Within GGA-PBE, rhombohedral LaRbAsCl [R3m] (on the lattice of CsLaAsCl) is found to have a calculated energy band gap of 1.82 eV.

Within GGA-PBE, rhombohedral Cd2AsCl [R-3m] (at 2 GPa) is found to have a lattice constant a of 4.092 Å, a length of lattice vector c of 19.51 Å, a density of 5.901 g/cm3, an average nearest-neighbor distance of 2.806 Å, a distance from chlorine to the closest atom in its first coordination shell of 3.013 Å and a maximum first-shell Cl–neighbour separation r_max of 3.013 Å.

orthorhombic CuInS2 (copper indium sulfide) [Pmn2_1] was studied in GGA-PBE, where its formation energy equals -0.44 eV/atom. Experiment gives CuInS2 (I-42d) a formation enthalpy of -222 kJ/mol (give or take 0.034, from 902 to 1,110 K, by Knudsen-cell mass spectrometry).

tetragonal TiSnSr2O6 [I4/m] was studied in GGA-PBE, where its lowest optical-branch frequency at the BZ center (negative for an imaginary mode) equals -45.32 cm^-1.

Within PET-OMat-S (machine-learned potential), Mn6AuAlC2 [P4/mmm] is found to have a c44 of 67.80 GPa.

Within GFN1-xTB (tight binding), InGaP2 [Cm] is found to have a mean atomic volume of 24.1 Å3/atom.

Within GGA-PBEsol, cubic Al12Mo [Im-3] is found to have a density of states within about 0.4 eV of the Fermi energy of 0.319 states/eV per atom.

Al2Cu [P-3m1] (+1.5% uniaxial strain along [1-100]) was studied in PET-MAD-S 1.6 (machine-learned potential), where its mean atomic volume equals 14.4 Å3/atom. When unstrained Al2Cu (I4/mcm) is measured, the volume is 14.96 Å³/atom (diffraction).

Within LDA, orthorhombic ordered Mo0.25W0.75S2 [Imm2] (-3% biaxial strain in the (010) plane) (remark: doubtful) is found to have a m_e* of 0.41 m_e.

InNbS4 [P-6m2] (+1.6% biaxial strain in the (0001) plane) was studied in PBE+D3(BJ), where its mean atomic volume equals 20.2 Å3/atom.

karrooite (MgTi2O5) [Cmcm] was studied in GFN1-xTB (tight binding), where its mean atomic volume equals 9.9 Å3/atom. When it is measured, the volume is 11.37 Å³/atom (diffraction).

Within r²SCAN, 36R-zinc sulfide is found to have a mean atomic volume of 19.5 Å3/atom. In experiments on ZnS (8-layer polytype, P63mc), the volume is 19.71 Å³/atom (diffraction).

Tl2NCl [Pmn21] was studied in rev-vdW-DF2, where its formation energy equals 0.01 eV/atom.

Within GGA-PBE, orthorhombic CoFe7 [Cmmm] (+2.4% shear strain between [010] and [001]) is found to have an average nearest-neighbor distance of 2.457 Å, a distance from cobalt to the closest atom in its first coordination shell of 2.450 Å and a maximum first-shell Co–neighbour separation r_max of 2.464 Å.

Ga3AlP3As [R3m] was studied in GGA-PBEsol, where its harmonic average of the effective mass of holes over crystal directions equals 0.228 m_e.

Within GGA-PBE, bcc nickel is found to have a net magnetization of 0.52 μB per atom. When Ni (bcc, Im-3m) is measured, the saturation moment per atom is 0.52 μB (film under 3.5 nm thick on GaAs(001)).

Within GGA-PBE, rhombohedral Cr2O3 (chromia) [R-3c] (at 10 GPa) is found to have a net magnetization of 0.00 μB per atom.

Within r²SCAN, tetragonal ordered Ba0.5Sr0.5RuO3 [P4/mmm] is found to have a density of states within about 0.2 eV of the Fermi energy of 0.248 states/eV per atom and a spin polarization around the Fermi energy of -61.46 %.

LiF [Fm-3m] (+1% uniaxial strain along [001], other dimensions held) was studied in r²SCAN, where its strain energy equals -0.065 meV per atom and its uniaxial stress σ (positive in tension) equals 1.352 GPa.

rhombohedral GaAuNI [R3m] was studied in GGA-PBEsol, where its density of states within about 0.2 eV of the Fermi energy equals 0.342 states/eV per atom.

Within GGA-PBE, trigonal TiLu2LaO6 [P3m1] is found to have a density of states within about 0.2 eV of the Fermi energy of 0.200 states/eV per atom, a spin polarization around the Fermi energy of 99.77 % and a maximum site-projected spin moment of 0.869 Bohr magnetons.

orthorhombic ordered Ba0.5Sr0.5TiO3 [Pmm2] (at 9 GPa) was studied in LDA, where its mean atomic volume equals 11.4 Å3/atom.

Within SevenNet-l3i5 (machine-learned potential), cubic YB6 (yttrium hexaboride) [Pm-3m] is found to have a lowest optical-branch frequency at the BZ center (negative for an imaginary mode) of 49.40 cm^-1.

monoclinic Al2Ga [C2/c] (at 12 GPa) was studied in GGA-PBEsol, where its mean atomic volume equals 14.8 Å3/atom.

Within GGA-PBEsol, SnO2 [P6222] is found to have a m_e* of 0.36 m_e. Experimentally, SnO2 (P42/mnm) has an electron mass of 0.3 m_e (density-of-states).

Within GGA-PBEsol, rhombohedral TaGe2Sb [R3m] is found to have a mean atomic volume of 20.2 Å3/atom.

Within r²SCAN, trigonal MoSnS3Se [P3m1] (remark: doubtful) is found to have a density of states within about 0.2 eV of the Fermi energy of 0.176 states/eV per atom.

Within GGA-PBE, trigonal TaSi2C3 [P3m1] (-1.5% uniaxial strain along [0001]) is found to have a density of states within about 0.2 eV of the Fermi energy of 0.365 states/eV per atom.

forsterite (magnesium orthosilicate) (at 7.5 GPa) was studied in HSE06@PBE, where its calculated energy band gap equals 7.09 eV. Measurements on Mg2SiO4 (forsterite, Pnma) at ambient pressure find a band gap of 8.4 eV (single crystal).

tetragonal AlAsS2Se2 [P-4] (+1% uniaxial strain along [110]) was studied in LDA, where its calculated energy band gap equals 1.06 eV.

BaSn [Cmcm] was studied in LDA, where its density of states within about 0.2 eV of the Fermi energy equals 0.395 states/eV per atom.

tetragonal ordered Ba0.5Ca0.5MnO3 [P4/mmm] was studied in GGA-PBE (remark: not the ground state), where its density equals 5.563 g/cm3, its average nearest-neighbor distance equals 2.079 Å, its lattice constant a equals 5.465 Å, its length of lattice vector c equals 3.831 Å and its mean distance d_avg of the 6 nearest atoms from the Mn site equals 1.928 Å.